revPBE predicts that rhombohedral ordered In$_{0.5}$Ga$_{0.5}$Sb$_{0.5}$As$_{0.5}$ in R3m has a volume of 30.7 Å³/atom.

PBEsol+U predicts that Hf2SnGeO8 in Cm has an electron effective mass of 0.45 m_e.

PBE+U gives Sr4HfCr3O12 in Cmmm a lattice constant a of 7.813 Å, a lattice constant b of 15.71 Å and a lattice constant c of 4.020 Å.

MACE-MPA-0 (machine-learned potential) predicts that monoclinic ordered BaSc$_2$Hf$_{0.5}$Zr$_{0.5}$O$_6$ in Pm has a volume of 13.1 Å³/atom.

PET-OMat-S (machine-learned potential) predicts that hexagonal ordered Sn$_{0.5}$Ge$_{0.5}$ in P6$_3$mc (+0.8% axial strain in the [11$\bar{2}$0] direction) has a lowest optical phonon at the zone centre (negative if imaginary) of 31.05 cm⁻¹.

rev-vdW-DF2 predicts that alpha-MnS in Fm$\bar{3}$m (ε$_{biax}$ = -2.4% in the (001) plane) (remark: not the ground state) has a theoretical band gap of 0.00 eV.

HSE06@PBE predicts that monoclinic ordered SnGe$_{0.5}$Si$_{1.5}$N$_4$ in Pm (shear strain of +2.25% between the [010] and [100] directions) has a theoretical band gap of 3.17 eV.

DFT-r2SCAN gives corundum-type Mg$_4$Ta$_2$O$_9$ an electron effective mass of 1.25 m_e.

PBE+D3(BJ) gives InGa2B2P5 in I-4m2 a volume of 17.3 Å³/atom.

DFT-PBE predicts that pyrite-type MgO$_2$ has a volume of 9.8 Å³/atom.

DFT-r2SCAN predicts that GeC3O8 in C2 has a lattice constant a of 5.919 Å, a lattice constant b of 5.906 Å, a lattice constant c of 6.080 Å, a density of 3.697 g/cm³, a mean distance to the nearest neighbour of 1.405 Å and a β of the conventional cell of 90.08 °.

DFT-PBEsol gives orthorhombic Co3 Ge1 Si2 in Cmmm (ε$_{biax}$ = +1% in the (010) plane) a volume of 11.1 Å³/atom.

DFT-PBE gives a sheet of ZnSn3O4 a theoretical smallest direct gap of 2.661 eV.

GW (G0W0 from PBE) predicts that GaBN2 in P3m1 has a theoretical smallest direct gap of 4.782 eV.

DFT-PBEsol predicts that a nanosheet of In1 S1 has an ionization potential of 5.76 eV.

DFT-PBEsol predicts that alpha-Si$_3$N$_4$ (ε$_{biax}$ = -0.5% in the (10$\bar{1}$0) plane) has an energy relative to the unstrained cell of 0.771 meV/atom and a mean in-plane stress, positive in tension of -2.320 GPa.

PET-OMat-S (machine-learned potential) predicts that TiWMoC2 in R3m has an elastic constant C44 of 111.8 GPa, a Poisson's ratio (Hill average) of 0.283, a longitudinal speed of sound in a polycrystal of 6.275 km/s, a transverse speed of sound in a polycrystal of 3.450 km/s and an elastic Debye temperature of 502.4 K.

DFT-PBE gives PbSnSe2 in R-3m (+1.2% uniaxial strain along [11-20]) a volume of 28.9 Å³/atom.

DFT-r2SCAN gives FeSbO4 in Cmmm (-1.2% uniaxial strain along [010]) a volume of 11.0 Å³/atom.

Measurements on Mg1 O3 Zn2 (alloy, P63mc) find a band gap of 3.99 eV (film, optical transmission). DFT-PBE predicts that orthorhombic Mg1 O3 Zn2 in Cmc2$_1$ (+2% equibiaxial strain in (010), other strain components zero) has a theoretical band gap of 1.37 eV.

optB86b-vdW gives ZrWMo2N4 in P-3m1 a density of states within about 0.2 eV of the Fermi level of 0.386 states/eV per atom.

r2SCAN+rVV10 predicts that trigonal S2 Ti1 in P$\bar{3}$m1 (+3% equibiaxial strain in (0001), other strain components zero) has an energy relative to the unstrained cell of 17.96 meV/atom and a mean in-plane stress, positive in tension of 5.028 GPa.

rigid-ion Morse (force field) predicts that orthorhombic ordered Ge$_{0.25}$Si$_{0.75}$O$_2$ in Pmmm has a volume of 8.6 Å³/atom.

DFT-PBE predicts that tetragonal Co1 Ir1 Ni1 Si6 in I4mm has a formation energy of -0.45 eV/atom.